First-principles data

compound	symmetry	system	method	result	experimental value
Pb2NiBa	Cmcm, no. 63	-	SevenNet-l3i5 (machine-learned potential)	frequency of the lowest Γ-point optical mode (negative values denote imaginary frequencies) 23.45 cm⁻¹	-
AuNaTe	P6_3/mmc, no. 194	-	PET-MAD-S 1.6 (machine-learned potential)	bulk modulus K 35 GPa	-
PdCu2Zn2	R-3m	on the lattice of PdAu2Zn2	HSE06	near-Fermi-level density of states (DOS, window half-width ≈ 0.2 eV) 0.205 states/eV per atom	-
Mo2TiHfO10	P-1, no. 2	-	PBEsol	calculated direct band gap 2.286 eV	-
In4AlP3As2	I-4m2	on the lattice of In4AlP3Sb2	r2SCAN	bulk modulus K 42 GPa	-
B20-type MnGe	-	-	r2SCAN	magnetization M 1.11 μB per atom	saturation moment per atom 1 μB (cubic B20 (FeSi type), ceramic, high-field magnetisation)
SnGe3P4	R-3m, no. 166	-	rev-vdW-DF2	formation energy 0.05 eV/atom	-
ZrPb2O2Se2	I4/mmm, no. 139	+2% uniaxial strain parallel to [110]	PET-OMAD-S (machine-learned potential)	ΔE vs. the undeformed cell 4.814 meV atom⁻¹; uniaxial stress (+ tensile, − compressive) 3.778 GPa	-